{"formula": "AsSc4Se4", "sg": "C2/m", "case": "at the lattice parameters of Sc4AsTe4", "xc": "PET-OMAD-S (machine-learned potential)", "bulk elastic modulus [GPa]": 28}
{"formula": "PtAuIn3", "sg": "P2/m", "xc": "N12", "density of electronic states g(E) within roughly 0.2 eV on either side of the Fermi level [states/eV per atom]": 0.311}
{"formula": "Cu4Si", "sg": "I4/m", "xc": "r2SCAN+D3(BJ)-ATM", "density of electronic states g(E) within roughly 0.2 eV on either side of the Fermi level [states/eV per atom]": 0.244}
{"formula": "Nb12InAl3", "sg": "Pmmm", "case": "+1.5% uniaxial strain along [010]", "xc": "DFT (LDA)", "remark": "doubtful: the average over energy may be far from the value at the Fermi level itself, and can even change the other way", "density of electronic states g(E) within roughly 0.4 eV on either side of the Fermi level [states/eV per atom]": 1.209}
{"formula": "AgCuZn4", "sg": "C2/m", "case": "(100) biaxial strain, ε = -4.5%", "xc": "DFT-r2SCAN", "largest Zn–ligand distance in the first coordination shell [Å]": 3.062, "(100) out-of-plane strain [%]": 7.438}
{"formula": "AuBaGaPd", "sg": "R3m", "case": "at the lattice parameters of BaPdCuGa", "xc": "DFT-PBEsol", "bulk elastic modulus [GPa]": 75}
{"formula": "Cs4Pd2SeTe3", "sg": "Cmc21", "case": "Cm atomic arrangement with 50% mixed pairs", "xc": "optPBE-vdW", "CBM effective mass [mₑ]": 0.68}
{"formula": "Co2CrNPd", "sg": "P4/mmm", "xc": "DFT-r2SCAN", "remark": "doubtful", "E_f [eV per atom]": -0.12}
{"formula": "θ-Al2Cu", "xc": "DFT-HSE06", "density of electronic states g(E) within roughly 0.2 eV on either side of the Fermi level [states/eV per atom]": 0.266}
{"formula": "ζ-diiron nitride", "expt.": "ordered moment = 0.06 μB (for Fe, average moment per Fe)", "xc": "SCAN", "density of electronic states g(E) within roughly 0.4 eV on either side of the Fermi level [states/eV per atom]": 0.929, "spin polarization ratio near the Fermi energy [%]": -28.42, "largest local magnetic moment (spin contribution) [μB]": 1.972}
{"formula": "BiIn5S2Te7", "sg": "Cm", "xc": "rVV10", "average distance from the In site to its first coordination shell [Å]": 3.048}
{"formula": "HfInPd2", "sg": "P4/mmm", "case": "(001) biaxial strain, ε = -0.8%", "xc": "DFT-PBEsol", "density of electronic states g(E) within roughly 0.2 eV on either side of the Fermi level [states/eV per atom]": 0.502, "average v_F [10⁵ m/s]": 4.245, "strain energy E_s [meV/atom]": 1.349, "mean in-plane stress (negative in compression) [GPa]": -1.357}
{"formula": "rutile magnesium fluoride", "case": "+3% (110) biaxial strain, out-of-plane dimension fixed", "expt.": "unstrained MgF2 (P42/mnm): band gap = 12.0 eV", "xc": "GW (G0W0 from PBEsol)", "calculated energy band gap [eV]": 10.98}
{"formula": "C3Hf5TaV", "sg": "P3m1", "xc": "MACE-MPA-0 (machine-learned potential)", "lowest optical phonon frequency at Γ (imaginary shown as negative) [1/cm]": -56.86}
{"formula": "PdSiV", "sg": "Pnma", "xc": "DFT-PBEsol", "lowest optical phonon frequency at Γ (imaginary shown as negative) [1/cm]": 104.6}
{"formula": "CoMo4Nb5", "sg": "P4/mmm", "xc": "DFT-r2SCAN", "atomic volume [Å3/atom]": 16.2}
{"formula": "NbMn2Fe", "sg": "P4/mmm", "case": "on the lattice of NbRu2Fe", "xc": "DFT-HSE06", "magnetic moment per atom [μ_B/atom]": 1.97}
{"formula": "GdPd2Si2", "sg": "I4/mmm", "case": "-4.5% strain along [001], no Poisson relaxation", "xc": "PBEsol+SOC", "magnetic moment per atom [μ_B/atom]": 1.40}
{"formula": "Ir5Ni", "sg": "Amm2", "case": "pressurized to 4 GPa", "xc": "LAK", "density of electronic states g(E) within roughly 0.2 eV on either side of the Fermi level [states/eV per atom]": 1.260}
{"formula": "Lu2S3", "sg": "R-3m", "case": "on the lattice of Sc2S3", "xc": "rev-vdW-DF2", "calculated minimum direct energy gap [eV]": 1.949}
{"formula": "CaNb2S6", "sg": "C2/m", "case": "uniaxial strain ε = -1% along [100]", "xc": "N12-SX", "calculated energy band gap [eV]": 1.79}
{"formula": "Cu2HgSiS2Te2", "sg": "Fmm2", "xc": "SG4", "atomic volume [Å3/atom]": 22.8}
{"formula": "Ag4Sr", "sg": "I4/mmm", "case": "+1.6% (100) biaxial strain, out-of-plane dimension fixed", "xc": "DFT-PBEsol", "calculated energy band gap [eV]": 0.00}
{"formula": "LuNOV", "sg": "P4/mmm", "case": "+4.5% (001) biaxial strain, out-of-plane dimension fixed", "xc": "DFT-PBEsol", "largest local magnetic moment (spin contribution) [μB]": 2.082, "strain energy E_s [meV/atom]": 59.55, "mean in-plane stress (negative in compression) [GPa]": 16.83}